Computed values

- ZrGa$_3$ (space group Pm$\bar{3}$m): r2SCAN meta-GGA unscreened Drude plasma energy 7.67 eV, lowest plasmon energy ħω_pl 15.15 eV, −ε$_1$/ε$_2$ at 633 nm 0.42, absorptance averaged over the solar spectrum in the opaque limit 30 %, T$_{vis}$ of a 10 nm film 24 %, absorptive part ε$_2$ of the interband dielectric function averaged from 800 to 2500 nm 34
- Ag2CuTe2S6 (space group C2/m): r2SCAN meta-GGA 4d-projected electron count per Ag site in the occupied bands 9.8, band center ε_4d − E$_F$ of occupied Ag states -3.69 eV, 3d-projected electron count per Cu site in the occupied bands 9.6, band center ε_3d − E$_F$ of occupied Cu states -2.21 eV, 5s-projected electron count per Te site in the occupied bands 1.9, band center ε_5s − E$_F$ of occupied Te states -11.76 eV
- Sc$_3$SI$_4$Br$_3$ (space group P3m1): r2SCAN+rVV10 absolute value of eQV_zz/h at the sulfur nucleus 0.834 MHz, highest nuclear quadrupole resonance frequency of sulfur 0.417 MHz, principal EFG component V$_{zz}$ at the Br site -15.2 ×10²¹ V/m², Br quadrupolar asymmetry parameter η$_Q$ 0.15, absolute value of eQV_zz/h at the bromine nucleus 113 MHz, highest nuclear quadrupole resonance frequency of bromine 56.8 MHz
- Ba$_6$Au$_3$Sn (space group P2$_1$/m): r2SCAN meta-GGA principal EFG component V$_{zz}$ at the Sn site 8.53 ×10²¹ V/m², Sn quadrupolar asymmetry parameter η$_Q$ 0.91
- BaH$_2$TeO$_2$F$_4$ (space group Pmn2$_1$): r2SCAN shifted to the HSE06 gap direct absorption onset at α = 1 μm⁻¹ 6.45 eV, calculated offset of the absorption onset above the band gap 0.07 eV, direct absorption onset at α = 10 μm⁻¹ 6.45 eV, coefficient of direct absorption for 589 nm light 0.00 per μm, ideal PCE at 0.5 μm absorber thickness (direct transitions only) 0.0 %
- La3Al (space group Pm-3m): r2SCAN meta-GGA (remark: metallic, and in good metals electrons carry most of the heat) κ$_e$ (Wiedemann–Franz, 300 K) 4.5 W/(m K), B/G ratio 2.07, speed of longitudinal sound waves 3.30 km/s, transverse wave speed c$_T$ 1.79 km/s, v$_m$ 1.99 km/s, θ$_D$ 189 K, κ$_{min}$ 0.39 W/(m K); vs measured: Debye temperature 160 K (single crystal, calorimetric, T^3 term of the low-temperature heat capacity in 5 T)
- AsTe$_3$ (space group Cmmm): r2SCAN+rVV10 plasma frequency 10.06 eV, root-mean-square Fermi velocity 14.9 ×10⁵ m/s, product of resistivity and mean free path 7.38 ×10⁻¹⁶ Ω m², ħω_p,min 9.57 eV, highest plasma frequency ω$_p$ in any direction 10.57 eV, ρ$_{0λ}$ along the best axis 6.80 ×10⁻¹⁶ Ω m²
- Pd$_5$Sb$_2$ (space group P6$_3$cm): r2SCAN meta-GGA ε′(633 nm) -5.7, ε″(633 nm) 17
- CuAlGeSe$_4$ (space group I$\bar{4}$): r2SCAN meta-GGA average Bader charge of Cu 0.43 e, average Bader charge of Al 2.20 e, average Bader charge of Ge 0.99 e, average Bader charge of Se -0.91 e
- Ba11Sr3 (space group Immm): r2SCAN meta-GGA ρ × λ (worst axis) 115 ×10⁻¹⁶ Ω m², current spin polarisation P 13 %
- ZrTa$_2$Ru (space group Immm): r2SCAN meta-GGA average Bader charge of Zr 1.35 e, average Bader charge of Ta 0.12 e, average Bader charge of Ru -1.59 e
- Hf$_2$VRu$_5$B$_2$ (space group P4/mbm): r2SCAN meta-GGA calculated electronic band gap 0.00 eV